First-principles data

PBEsol run on Bi3 Hg4 K1 (space group P4/mmm, no. 123) finished: theoretical band gap = 0.0 eV
PBEsol run on Al4 In2 N5 Sb1 (space group P3m1, no. 156) finished: volume = 14 Å³/atom
PBEsol run on Ag3 As1 S3 Te1 (space group R3m, no. 160) finished: volume = 32 Å³/atom
PBEsol run on Au5Li (space group P-62m) finished: formation energy = -0.2 eV/atom
HSE06 run on O6 Pb2 W1 Zn1 (space group I4/m, no. 87) finished: theoretical band gap = 3.5 eV
PBEsol run on Ba2CaNbS6 (space group C2/m) finished: volume = 25 Å³/atom
r2SCAN+D3(BJ) run on Se8 Sn1 W2 (space group P-3m1, no. 164) finished: formation energy = 0.0 eV/atom
HSE06 run on Pt5 Ta1 (space group C2/m, no. 12) finished: volume = 15 Å³/atom
r2SCAN run on Mn1 O6 Pb2 W1 (space group C2/m, no. 12) finished: largest spin moment on one atom = 4.493 μB
HSEsol run on LuVPO (space group Pmma), +2% biaxial strain in the (100) plane finished: net magnetic moment = 0.0 μB/atom
PBEsol run on C1 Ge3 Si2 (space group P3m1, no. 156) finished: formation energy = 0.4 eV/atom
PBEsol run on BaAgNiAl5 (space group C2/m), -1.5% uniaxial strain along [010] finished: density of states within about 0.4 eV of the Fermi level = 0.327 states/eV per atom, energy relative to the unstrained cell = 1.634 meV/atom, uniaxial stress, positive in tension = -1.750 GPa
revTPSS run on Ba2Al3FeO8 (space group P3) (remark: doubtful: it includes the strain energy of another functional's geometry) finished: formation energy = -2.7 eV/atom
rVV10 run on C7H5Br2NO2 (space group P-1), -1% uniaxial strain along [010] finished: volume = 12 Å³/atom; vs measured: unstrained C7H5Br2NO2 (P-1): volume = 12.35 Å³/atom (293 K, diffraction)
PBEsol run on Ni (space group Im-3m) finished: lattice constant a = 2.755 Å, density = 9.322 g/cm³, mean distance to the nearest neighbour = 2.386 Å; vs measured: Ni (bcc, Im-3m): a = 2.82 Å (film, for GaAs(001), epitaxial on GaAs(001), grown at 170 K); Ni (cubic, Fm-3m): density = 8.9 g/cm³ (293 K)
r2SCAN+D3(BJ) run on In4Hf3PbTe4 (space group Pm) finished: volume = 29 Å³/atom